Calculations on BiHgS2Cl (space group C2/m) with vdW-DF3-opt2 yield a density of 5.76 g/cc. Calculations on RbAuBr6 (space group F-43m) with r2SCAN+rVV10 yield a density of 4.69 g/cc, an energy relative to competing phases of 140 meV/atom and a cohesion energy of 2.17 eV per atom. With r2SCAN meta-GGA, we obtain for BiHgNaTl (space group Pmmm) a total magnetic moment per atom of 0.00 μ_B/atom. Calculations on CrCsO2 (space group C2/m) with r2SCAN+U yield a mean atomic volume of 22.9 Å^3/atom. With r2SCAN+rVV10, we obtain for GeIMn (space group P-3m1) a ΔEf of -0.24 eV per atom. Calculations on Li3S4Ta (space group P-43m) with r2SCAN meta-GGA yield a computed minimum direct band gap of 3.82 eV. Calculations on BaAl3Si3 (space group Pm-3n) with r2SCAN meta-GGA yield a mean atomic volume of 24.4 Å^3/atom. With r2SCAN+U, we obtain for manganese(II) oxide (space group P6_3/mmc) a maximum local magnetic moment of 4.09 Bohr magnetons, a magnetic polarization J of 0.00 T and a min(E_non-FM) − EFM of -90 meV per magnetic atom. Measurements on MnO (Fm-3m) find an ordered moment of 5 μB (for Mn, neutron diffraction). Calculations on CrAlSi (space group P4/mmm) with r2SCAN meta-GGA yield a density of 4.63 g/cc, an energy relative to competing phases of 48 meV/atom, a cohesion energy of 4.11 eV per atom and a D(EF) of 0.26 per eV per atom. With r2SCAN meta-GGA, we obtain for HgLi4O3 (space group P-1) a density of 5.52 g/cc, an energy relative to competing phases of 74 meV/atom and a cohesion energy of 3.51 eV per atom. Calculations on Ni3Ti (space group R-3m) with DFT (PBE) yield a mean atomic volume of 11.8 Å^3/atom. Measurements on Ni3Ti (P63/mmc) find a volume of 11.67 Å³/atom (diffraction). Calculations on CsAuF4 (space group Pm-3m) with r2SCAN meta-GGA yield a mean atomic volume of 31.4 Å^3/atom. With r2SCAN meta-GGA, we obtain for CdLi2Si (space group R-3m) a ΔEf of -0.21 eV per atom. Calculations on Na3AsS3 (space group P213) with r2SCAN meta-GGA yield a total magnetic moment per atom of 0.00 μ_B/atom. Calculations on WO2 (space group P42/mnm) with r2SCAN+U yield a mean atomic volume of 11.7 Å^3/atom. In the lab, WO2 (P21/c) shows a volume of 11.09 Å³/atom (diffraction). Calculations on IrKO8P2 (space group C2/m) with r2SCAN meta-GGA yield a computed E_gap of 0.42 eV. Calculations on AgCl6Cs2Ir (space group Fm-3m) with HSE06 hybrid DFT yield a computed minimum direct band gap of 2.18 eV. Calculations on Nb3O7 (space group I-4m2) with r2SCAN meta-GGA yield a total magnetic moment per atom of 0.00 μ_B/atom. With r2SCAN+U, we obtain for iron(II) molybdate (space group P2/c) a mean atomic volume of 11.2 Å^3/atom. Calculations on AuF5Ni (space group P4/mmm) with r2SCAN+U yield a mean atomic volume of 17.0 Å^3/atom. Calculations on FeO6SnSr2 (space group P2_1/c) with r2SCAN+U yield a ΔEf of -2.35 eV per atom. Calculations on BiCs2Cu (space group Cmcm) with DFT (PBE) yield a density of 5.06 g/cc, an energy relative to competing phases of 50 meV/atom and a cohesion energy of 2.10 eV per atom. Calculations on NaO12P3Sn4 (space group R3c) with r2SCAN meta-GGA yield a density of 3.98 g/cc, an energy relative to competing phases of -22 meV/atom and a cohesion energy of 4.99 eV per atom. In the lab, NaO12P3Sn4 (R3c) shows a density of 4.099 g/cm³ (calculated from X-ray cell, X-ray diffraction). Calculations on Be2N2Zn (space group R3m) with an optimally tuned hybrid (PBE-based) yield an optimally tuned short-range exact-exchange fraction of 26.4 % and a second central moment of the Wannier function used in the tuning procedure of 1.22 Å².